tetragonal Ba2CaRuS6 (I4/m)
functional: DFT (r2SCAN)
bulk modulus: 63 GPa

cubic Zn3Al (Pm-3m)
functional: DFT (PBEsol)
bulk modulus: 87 GPa

trigonal HfZrSe2Te2 (P-3m1)
functional: HSE06+D3(BJ)
bulk modulus: 38 GPa

cubic LiNbOsSi (F-43m)
functional: DFT (PBEsol)
bulk modulus: 207 GPa

InGa2Al3As4BiSb (Cm)
functional: DFT (PBEsol)
bulk modulus: 58 GPa

tetragonal In4Sb3Se (I-42m)
functional: DFT (PBEsol)
bulk modulus: 39 GPa

orthorhombic MgZn3TeS2Se (Amm2)
functional: SevenNet-l3i5 (machine-learned potential)
bulk modulus: 53 GPa

SrSc2O4 (P21/m)
functional: DFT (r2SCAN)
bulk modulus: 127 GPa

monoclinic Ba2WO5 (C2/c)
functional: hybrid DFT (HSE06)
bulk modulus: 83 GPa

rhombohedral CaNi2Cd (R-3m)
functional: hybrid DFT (HSE06)
bulk modulus: 56 GPa

trigonal GePb10C (P3m1)
functional: DFT (PBEsol)
bulk modulus: 34 GPa

tetragonal BaAlIn3 (I4mm)
functional: PET-OMAD-S (machine-learned potential)
bulk modulus: 41 GPa

tetragonal MoCuAl4 (P4/mmm)
functional: DFT (PBEsol)
bulk modulus: 107 GPa

In5As4Sb (R3m)
functional: MACE-MPA-0 (machine-learned potential)
bulk modulus: 48 GPa

orthorhombic ScPb2NbO6 (Amm2)
functional: DFT (r2SCAN)
bulk modulus: 107 GPa

tetragonal BaYCa2Pt (P4/mmm)
functional: PET-OMat-S (machine-learned potential)
bulk modulus: 31 GPa

rhombohedral BiAlF6 (R-3)
functional: DFT (PBEsol)
bulk modulus: 14 GPa

trigonal WNbMo4 (P-3m1)
functional: HISS
bulk modulus: 286 GPa

trigonal Ga2AlN2As (P3m1)
functional: PET-MAD-S 1.6 (machine-learned potential)
bulk modulus: 127 GPa

rhombohedral Ca2AsI (R-3m)
functional: PET-OMAD-S (machine-learned potential)
bulk modulus: 30 GPa

orthorhombic MoAl2 (Cmmm)
functional: HSE12s
bulk modulus: 157 GPa

cubic NiAlAs (F-43m)
functional: PET-OMat-S (machine-learned potential)
bulk modulus: 116 GPa

chernovite-(Y) (YAsO4)
functional: PET-OMAD-S (machine-learned potential)
bulk modulus: 133 GPa
expt.: bulk modulus 142 GPa (zircon, powder, 300 K, high-pressure XRD)

trigonal La2CCl2 (P-3m1)
functional: SevenNet-l3i5+D3(BJ) (machine-learned potential)
bulk modulus: 44 GPa

tetragonal LiCoBr4 (I-4)
functional: PET-OMat-S (machine-learned potential)
bulk modulus: 4 GPa

Cu2CdVS2Se2 (Fmm2)
functional: SevenNet-0 (machine-learned potential)
bulk modulus: 59 GPa

tetragonal HfRu2Ga (P4/mmm)
functional: DFT (PBEsol)
bulk modulus: 219 GPa

rhombohedral CdSnCl6 (R-3)
functional: DFT (PBEsol)
bulk modulus: 25 GPa

tetragonal Cs2MgPbSe4 (I-42m)
functional: DFT (PBEsol)
bulk modulus: 20 GPa

cubic LiTiRhSi (F-43m)
functional: AM05
bulk modulus: 167 GPa

trigonal B6NP5 (P3m1)
functional: DFT (PBEsol)
bulk modulus: 181 GPa

rhombohedral CuAl4Si (R-3m)
functional: PET-OMAD-S (machine-learned potential)
bulk modulus: 88 GPa